DFT results

| crystal | symmetry | system | method | remark | result | experiment |
|---|---|---|---|---|---|---|
| NbWSe<sub>4</sub> | P-3m1, no. 164 | - | rev-vdW-DF2 | - | density of states within about 0.4 eV of the Fermi level 0.390 states/eV per atom | - |
| W<sub>3</sub>VS<sub>8</sub> | P-6m2, no. 187 | - | PBE+D3(BJ) | - | density of states within about 0.4 eV of the Fermi level 0.157 states/eV per atom; spin polarisation near the Fermi level -22.56 %; largest spin moment on one atom 0.728 μB | - |
| WTaAl2 | P3m1 | - | DFT (r2SCAN) | - | density of states within about 0.4 eV of the Fermi level 0.640 states/eV per atom | - |
| NaO | P63/mmc | - | DFT (PBE) | doubtful | density of states within about 0.4 eV of the Fermi level 1.792 states/eV per atom | - |
| TaNbCN | R-3m, no. 166 | R-3m-ordered, unlike-pair fraction 12% | DFT (PBEsol) | - | density of states within about 0.4 eV of the Fermi level 0.311 states/eV per atom; energy relative to the R-3m order with 25% unlike pairs 1.635 meV/atom | - |
| PdCrO2 | C2/m | - | DFT (PBEsol) | - | density of states within about 0.4 eV of the Fermi level 0.357 states/eV per atom; largest spin moment on one atom 2.603 μB | PdCrO2 (R-3m): ordered moment 2.2 μB (for Cr, at 2 K, by neutron diffraction, on a single crystal) |
| Pb<sub>11</sub>Bi | Pmm2, no. 25 | +1.6% uniaxial deformation along [001] | DFT (LDA) | doubtful | density of states within about 0.4 eV of the Fermi level 0.472 states/eV per atom | - |
| ordered WSe<sub>0.75</sub>Te<sub>1.25</sub> | Pm, no. 6 | - | optB88-vdW | - | density of states within about 0.4 eV of the Fermi level 0.258 states/eV per atom | - |